DFT results

DFT-r2SCAN run on B6CdHfO18Sr6 [R-3], (10-11) facet finished: surface energy = 1.04 J/m2
r2SCAN+rVV10 run on rhombohedral antimony telluride [R-3m] finished: bulk modulus = 31 GPa; vs experiment: bulk modulus 40 GPa (equation of state with B' = 4.0)
r2SCAN, for the best-conducting or the mean polarisation run on O12TaY6 [R-3] finished: energy of the lowest plasmon for the best-conducting or the mean polarisation = 1.03 eV
DD-RSH-CAM with spin-orbit coupling run on rubidium tetrafluoroaluminate [P4/mbm] finished: calculated band gap = 14.10 eV
Boltzmann equation in PBEsol run on CdHg2Te3 [Cc], temperature: 300 finished: mean width of the phonons, as a share of their frequency, at 300 K by the Boltzmann equation in PBEsol = 4.28 %
r2SCAN+rVV10 run on Y4ZnTe3 [Cmmm], (201) surface finished: work function = 3.32 eV
DFT-r2SCAN run on chalcopyrite As2MgSn finished: lattice thermal conductivity in its best direction at 300 K by the Boltzmann equation in r2SCAN = 14.47 W/(m K)
DFT-r2SCAN run on ilmenite-type CuO3V [R-3] finished: shear modulus = 38 GPa, Young's modulus = 106 GPa
DFT-r2SCAN run on ErTl [Cmcm] (remark: 4f moments left out) finished: net magnetic moment = 0.00 μB/atom
r2SCAN+U run on Mg8O16V5 [P1] (remark: the magnetic order is undecided) finished: largest atomic moment = 1.50 μB, magnetisation = 0.00 T, lead of parallel spins over the best other order = -27 meV per magnetic atom
DFT-r2SCAN run on epsilon-tetramanganese nitride finished: volume = 12.6 Å³/atom; vs experiment: volume 11.57 Å³/atom (diffraction)
G0W0 with the Bethe-Salpeter equation (from r2SCAN) run on N3PSi [P21] (remark: estimated for the indirect exciton, with the direct one at 6.16 eV) finished: calculated optical gap by G0W0 and the Bethe-Salpeter equation = 6.05 eV
phonons at Γ and the response to a field (r2SCAN) run on rubidium germanide [I41/acd] finished: static permittivity, as AMSET was given it = 10.9, polar phonon's effective energy = 12 meV
DFT-r2SCAN run on Cd2P3SbSn2 [C2], (001) facet (remark: may be polar) finished: surface energy = 0.63 J/m2
DFT-HSE06 run on La2GdO3 [Immm] finished: calculated band gap = 0.00 eV
rev-vdW-DF2 run on Se5Te [C2] finished: volume = 26.5 Å³/atom
r2SCAN, from the optical spectrum run on Au3Te4Ti [P-43m] finished: plasma energy of the free electrons = 2.56 eV
Boltzmann equation in r2SCAN, with Cu's mass set to 107.9 run on 2H-copper aluminum oxide [P63/mmc], temperature: 300, mass of: Cu, mass: 107.9 finished: mean lattice thermal conductivity at 300 K by the Boltzmann equation in r2SCAN, with one element's mass changed = 59.74 W/(m K), lattice thermal conductivity in its best direction at 300 K by the Boltzmann equation in r2SCAN, with one element's mass changed = 69.29 W/(m K), lattice thermal conductivity in its worst direction at 300 K by the Boltzmann equation in r2SCAN, with one element's mass changed = 54.96 W/(m K), ratio of the best direction's lattice thermal conductivity to the worst's at 300 K by the Boltzmann equation in r2SCAN, with one element's mass changed = 1.26, mean lattice thermal conductivity with one isotope of each element at 300 K by the Boltzmann equation in r2SCAN, with one element's mass changed = 60.89 W/(m K), mean width of the phonons, as a share of their frequency, at 300 K by the Boltzmann equation in r2SCAN, with one element's mass changed = 1.43 %
the Bethe-Salpeter equation (on r2SCAN's bands) run on perovskite praseodymium gallate finished: binding energy of the lowest singlet exciton by the Bethe-Salpeter equation = 0.248 eV, height of the lowest singlet exciton above the lowest triplet = 26.0 meV, best-polarised oscillator strength of the first bright exciton = 2.0 per nm³, total oscillator strength of the first bright exciton = 0.652 per nm³, separation of the lowest singlet from the first that isn't dark = 41 meV, height of the first bright exciton above the lowest singlet = 41 meV
r2SCAN+rVV10 run on Bi3GeS6 [Cmc21], (130) surface (remark: perhaps lowered by a distortion) finished: surface energy = 0.26 J/m2
DFT-r2SCAN run on CuCdAlTe3 [Cc] finished: volume = 29.8 Å³/atom
DFT-HSE06 run on Ga5S3Sb3 [Pmm2] finished: calculated band gap = 0.66 eV
DFT-r2SCAN run on Rh12Si7U2 [P-3] finished: formation energy = -0.92 eV/atom
r2SCAN+rVV10 run on Pb2Pt3Te2 [Pmmn] finished: formation energy = -0.31 eV/atom